DFT results

| Compound | Space group | Case | Theory | Remark | Result | measured |
|---|---|---|---|---|---|---|
| MgZnSi2P4O16 | C2/m | - | SevenNet-0 (machine-learned potential) | without LO-TO splitting | top zone-centre optical mode 1185 cm⁻¹ | - |
| chalcopyrite silver aluminum ditelluride | - | +1.5% biaxial strain in the (100) plane | DFT-r2SCAN | - | electron effective mass 0.14 m₀ | - |
| HfH2S2 | #12 | - | rev-vdW-DF2 | - | calculated band gap 1.15 eV | - |
| intermetallic KMgBi | #129 | - | DFT-PBEsol | - | calculated band gap 0.46 eV | band gap 0.02 eV (single crystal, 5.2 K, scanning tunnelling spectroscopy) |
| intermetallic TaW4Cr4 | #139 | at 9 GPa | r2SCAN+rVV10 | - | DOS within ~0.2 eV of EF 0.491 states/eV per atom | - |
| In6MoO12 | R-3 | - | DFT-PBEsol | - | VRH shear modulus G 62.51 GPa; aggregate Young's modulus Y (VRH) 166.2 GPa; elastic constant C11 230.8 GPa; elastic constant C12 123.7 GPa; elastic constant C13 120.6 GPa | - |
| niobium tungsten titanium carbide Nb3WTi2C6 | #12 | - | DFT-PBEsol | - | formation enthalpy -0.66 eV/atom | - |
| TaP | I41md | +0.8% uniaxial strain along [110] | DFT-r2SCAN | - | strain energy 1.218 meV per atom; uniaxial normal stress (compression negative) 3.060 GPa | - |
| Si5Ge6C | #6 | - | rMS-RPBEl | - | calculated band gap 0.00 eV | - |
| W2SnSe4Te2 | #156 | - | rVV10 | - | formation enthalpy -0.23 eV/atom | - |
| hafnium cobalt germanide HfCoGe | #62 | +1.5% uniaxial strain along [010], other dimensions held | PET-OMAD-S (machine-learned potential) | - | strain energy 2.321 meV per atom; uniaxial normal stress (compression negative) 3.338 GPa | - |
| mercury thallium lead bromide HgTl2PbBr4 | #12 | -0.5% biaxial strain in the (100) plane | GLLB-SC | - | orientationally averaged effective hole mass (harmonic average) 0.583 m₀ | - |